Calculated properties

lithium tantalum oxide (Li7TaO6) (R3), -2.4% isotropic strain within the (0001) plane by DFT-HSE06 → calculated band-gap energy 5.73 eV
Cu2ZnSnSe4 (I-42m), +2% biaxial strain in the (110) plane, other dimensions held by HISS → calculated band-gap energy 1.09 eV [experiment: unstrained Cu2ZnSnSe4 (kesterite, I-4): band gap = 1.0 eV (approximate value)]
NaAgHgGeSSe3 (P1), -2% isotropic strain within the (010) plane by DSH+SOC → calculated band-gap energy 1.56 eV
Mg2Cd4S3Se3 (P3m1), at 4.5 gigapascals by r²SCAN+D3(BJ) → calculated band-gap energy 1.72 eV
Sr-Mg-Ag-Ga compound SrMgAg2Ga2 (P-3m1) by r²SCAN+SOC → calculated band-gap energy 0.00 eV
Ca2CdI6 (C2/m) by GLLB-SC → calculated band-gap energy 3.89 eV
Sn2Si2Ge (Cm) by DFT-r2SCAN → calculated band-gap energy 0.27 eV
Na2Ga2O2SSe (Pm), -1% isotropic strain within the (001) plane by TASK → calculated band-gap energy 4.29 eV
germania (I-4) by evGW@r²SCAN → calculated band-gap energy 7.80 eV [experiment: GeO2 (rutile, P42/mnm): band gap = 4.68 eV (10 K, optical absorption)]
scandium niobate (I4_1/a), in the YNbO4 lattice by DFT-HSE06 → calculated band-gap energy 4.96 eV [experiment: ScNbO4 (P2/c): optical gap = 4.8 eV (from a fit with excitons, not a Tauc plot, at room temperature, by diffuse reflectance, on a powder)]
tin lead silicide (SnPb7Si4) (P1) by DFT-HSE06 → calculated band-gap energy 0.00 eV
Ag4SiGeS6 (Cm) by DFT-HSE06 → calculated band-gap energy 1.11 eV
In2Al2N3As (Cmm2), at 1.5 gigapascals by DFT-PBEsol → calculated band-gap energy 0.00 eV
LaAuOSe (P4/nmm) by DFT-HSE06 → calculated band-gap energy 1.32 eV
Ti-In-Al compound Ti2InAl (I-4m2) by DFT-PBEsol → calculated band-gap energy 0.00 eV
zircon-type ZrSiO4, +3% isotropic strain within the (110) plane by r²SCAN+D3(BJ) → calculated band-gap energy 5.05 eV [experiment: unstrained ZrSiO4 (body-centred tetragonal, I41/amd): band gap = 6.5 eV (approximate)]
DyCu3Ga2 (P6/mmm) by DFT-HSE06 → calculated band-gap energy 0.00 eV
rubidium gold hydride (Rb2AuH5) (I4mm), +3.6% isotropic strain within the (001) plane by GW (G0W0@r²SCAN) → calculated band-gap energy 3.79 eV
copper(III) fluoride (P6_322) by PBEsol+D3(BJ) → calculated band-gap energy 0.00 eV
potassium lithium magnesium telluride (KLiMgTe2) (I-4m2) by WC → calculated band-gap energy 2.14 eV
ceria (cerium dioxide) (Fm-3m), -1.5% isotropic strain within the (110) plane by r²SCAN0+SOC → calculated band-gap energy 4.53 eV [experiment: unstrained CeO2 (cubic, Fm-3m): band gap = 3.2 eV]
β-cuprous aluminate by DFT-HSE06 → calculated band-gap energy 1.92 eV
Sn2ClF5 (I4mm) by SCAN0 → calculated band-gap energy 5.10 eV
germanium diselenide (P6_3mc), -1.5% isotropic strain within the (0001) plane by HISS (remark: doubtful) → calculated band-gap energy 0.33 eV [experiment: unstrained GeSe2 (amorphous): optical gap = 2.24 eV (298 K, approximate)]
Fr2MoOBr5 (I4mm) by HISS → calculated band-gap energy 3.26 eV
K2PF5 (I4mm) by DFT (LDA) → calculated band-gap energy 4.84 eV
Ti-Nb-Bi compound Ti2NbBi (P4/mmm) by HSE12s → calculated band-gap energy 0.00 eV
strontium bismuth oxide (SrBi2O4) (C2/m), +1.5% isotropic strain within the (100) plane by PBE0+SOC → calculated band-gap energy 4.28 eV
thorium osmium hydride (ThOsH6) (R-3m) by DFT (LDA) → calculated band-gap energy 1.97 eV
C2HgN2 (I-42d), at 0.5 gigapascals by optPBE-vdW → calculated band-gap energy 4.76 eV
Ag (Fm-3m), -2% uniaxial strain along [110] by DFT-r2SCAN → calculated band-gap energy 0.00 eV [experiment: unstrained Ag (Fm-3m): band gap = 0 eV (a metal, no gap)]
LiBrF4 (I-4) by DFT-r2SCAN → calculated band-gap energy 3.84 eV